{"formula": "B3 beryllium sulphide", "xc": "DFT-PBEsol", "mean atomic volume [A^3/atom]": 14}
{"formula": "B3 beryllium telluride", "xc": "PET-OMAD-S+D3(BJ) (machine-learned potential)", "mean atomic volume [A^3/atom]": 21}
{"formula": "Sn2Ag2Sr", "sg": "I4/mmm, #139", "xc": "rev-vdW-DF2", "mean atomic volume [A^3/atom]": 27, "measured": "volume = 25.58 Å³/atom (diffraction)"}
{"formula": "CsRb2Cl3", "sg": "P-3m1", "xc": "PET-OMAD-S (machine-learned potential)", "mean atomic volume [A^3/atom]": 31}
{"formula": "SnGe", "sg": "F-43m", "case": "+3% biaxial strain in the (001) plane", "xc": "WC", "mean atomic volume [A^3/atom]": 29}
{"formula": "CdTe (cadmium telluride)", "case": "under an applied pressure of 2 GPa", "xc": "PET-MAD-S 1.6+D3(BJ) (machine-learned potential)", "mean atomic volume [A^3/atom]": 33, "measured": "CdTe (F-43m) at ambient pressure: volume = 34.01 Å³/atom (diffraction)"}
{"formula": "TiTaGe2", "sg": "P4/mmm", "xc": "DFT (LDA)", "mean atomic volume [A^3/atom]": 16}
{"formula": "2H-SnS2", "sg": "P-3m1", "xc": "PBE+D3", "mean atomic volume [A^3/atom]": 23}
{"formula": "GaAlPSb", "sg": "Pmm2", "case": "-3.6% uniaxial strain along [010]", "xc": "DFT-PBEsol", "mean atomic volume [A^3/atom]": 24}
{"formula": "Cu3Ni", "sg": "Pm-3m, #221", "xc": "DFT (r2SCAN)", "mean atomic volume [A^3/atom]": 11}
{"formula": "Al3Pt2", "sg": "P-3m1, #164", "case": "(0001) in-plane biaxial strain of +1.5%", "xc": "DFT-PBEsol", "mean atomic volume [A^3/atom]": 16}
{"formula": "rutile GeO2", "sg": "P42/mnm", "case": "+0.75% biaxial strain in the (001) plane", "xc": "PET-OMat-S+D3(BJ) (machine-learned potential)", "mean atomic volume [A^3/atom]": 10, "measured": "unstrained GeO2 (P42/mnm): volume = 9.23 Å³/atom (diffraction)"}
{"formula": "GeC", "sg": "R-3m", "xc": "GFN1-xTB (tight binding)", "mean atomic volume [A^3/atom]": 13}
{"formula": "ZnGeN2 (zinc germanium nitride)", "sg": "R-3m, #166", "xc": "PET-OMat-S (machine-learned potential)", "mean atomic volume [A^3/atom]": 10, "measured": "ZnGeN2 (Pna21): volume = 11.40 Å³/atom (diffraction)"}
{"formula": "CuAl4", "sg": "I4/m", "xc": "MACE-MPA-0 (machine-learned potential)", "mean atomic volume [A^3/atom]": 15}
{"formula": "AlBPSb", "sg": "P3m1", "case": "at 6 GPa", "xc": "DFT (r2SCAN)", "mean atomic volume [A^3/atom]": 18}